Simulation summary

Q: What does HSEsol give for Cs2ZrTe3 (Cmcm)?
A: The mean atomic volume is 44.0 A^3/atom.

Q: What does the RPA on formation and cohesion (on PBEsol's orbitals) give for ScSb (Pm-3m)?
A: The RPA cohesive energy is 3.83 eV atom⁻¹ and the formation energy in the random phase approximation is -0.67 eV atom⁻¹.
In experiments on ScSb (Fm-3m), the cohesive energy is 774 kJ/mol (heats of formation) and the formation enthalpy is -224 kJ/mol (298 K, direct synthesis calorimetry).

Q: What does GGA-PBE give for LaZn2 (Imma)?
A: The shear modulus G is 18 GPa and the tensile modulus is 48 GPa.

Q: What does GGA-PBE give for As2CsNaSi (Cmme)?
A: The calculated energy gap is 0.83 eV.

Q: What does GGA-PBE give for B4Nd (P4/mbm)?
A: The bulk modulus B_0 is 175 GPa.

Q: What does r2SCAN+rVV10 give for AgMgS3Sc (Imm2)?
A: The shear modulus G is 39 GPa and the tensile modulus is 100 GPa.

Task: estimate the GGA-PBE result for NaEuAu2 (Cmcm).
Answer: calculated energy gap 0.00 eV

Task: estimate the r²SCAN result for Fe7NRh (P4/mmm).
Answer: ρ 8.01 g/cm^3, decomposition energy ΔE_d (compound minus competing phases) 42 meV per atom, atomization energy per atom 4.84 eV atom⁻¹ and D(E_F) 0.39 per eV per atom

Q: What does r2SCAN+U give for zinc-blende MnO?
A: The ρ is 4.45 g/cm^3.
When MnO (Fm-3m) is measured, the density is 5.45 g/cm³ (298 K).

Task: estimate the HSE06 result for Hg3Li2S4 (Cm).
Answer: calculated energy gap 1.84 eV

Task: estimate the r²SCAN result for Nb2Co3Si (P63/mmc).
Answer: mean atomic volume 12.6 A^3/atom

Q: What does r2SCAN+rVV10 give for O14P2Pb3WZn3 (P321)?
A: The net magnetization is 0.00 μB/atom.

Task: estimate the r2SCANh result for GeMgN2 (I-42d).
Answer: ΔH_f -0.71 eV atom⁻¹

Task: estimate the HSE06 result for SeTe (P1).
Answer: calculated minimum direct band gap 1.12 eV
In the lab, Se0.5Te0.5 (alloy, P3121) shows an optical gap of 0.75 eV (approximate, nominal composition, optical absorption).

Q: What does GGA-PBE give for Li2RhPd (Fm-3m)?
A: The ΔH_f is -0.15 eV atom⁻¹.

Task: estimate the a fit to the RPA's screening (on r2SCAN's bands) result for HHfNO (Pnma).
Answer: inverse range of the dielectric screening 1.49 Å⁻¹